DFT results

Calculations on SiS₂ in P4₂/nmc, no. 137 (lattice parameters set to GeS₂ values) with B3LYP yield a calculated electronic band gap of 2.96 eV.
In the lab, unstrained SiC (F-43m) shows a volume of 10.35 Å³/atom (diffraction). Calculations on 3C-SiC (-1% equibiaxial strain in (111)) with PET-OMat-S (machine-learned potential) yield a volume per atom of 10.3 A^3/atom.
With PBEsol+D3(BJ), we obtain for Al₂AsSb in R3m, no. 160 (shear strain of +2.4% between the [0001] and [1-100] directions) (remark: without LO-TO splitting) a highest phonon wavenumber at q = 0 (without LO–TO splitting) of 371 1/cm.
With PBE0, we obtain for KLaTi2O6 in Amm2 a calculated E_g^dir of 4.362 eV.
Calculations on Li3Ge2 in P4/mbm with PET-OMat-S (machine-learned potential) (remark: without LO-TO splitting) yield a highest phonon wavenumber at q = 0 (without LO–TO splitting) of 396 1/cm.
With r2SCAN+D3(BJ), we obtain for BaCuSF in P4/nmm, no. 129 a volume per atom of 18.7 A^3/atom.
With GGA-PBEsol, we obtain for Li₂GaAlO₄ in C2/m, no. 12 (+2% equibiaxial strain in (001)) a calculated E_g^dir of 4.543 eV.
With GGA-PBE, we obtain for NaMgSb in P4/nmm, no. 129 (remark: without LO-TO splitting) a highest phonon wavenumber at q = 0 (without LO–TO splitting) of 274 1/cm.
With MACE-MPA-0 (machine-learned potential), we obtain for W₂GeSi₃ in Cm, no. 8 (-3.6% equibiaxial strain in (001)) a volume per atom of 13.3 A^3/atom.
Calculations on alpha-ZrSi in Pnma (+3% biaxial strain in the (001) plane, other dimensions held) with r2SCAN meta-GGA yield an electronic density of states near the Fermi level (within about 0.2 eV) of 0.250 states/eV per atom, a strain energy of 32.53 meV/atom and a half-trace of the in-plane stress tensor (compression negative) of 9.151 GPa.
Calculations on HgZn₃Se₄ in Cm, no. 8 with Stillinger-Weber (force field) yield a bulk modulus B of 67 GPa.
Experimentally, AlSb (F-43m) has a volume of 28.86 Å³/atom (diffraction). Calculations on wurtzite AlSb with GGA-PBE yield a volume per atom of 30.0 A^3/atom.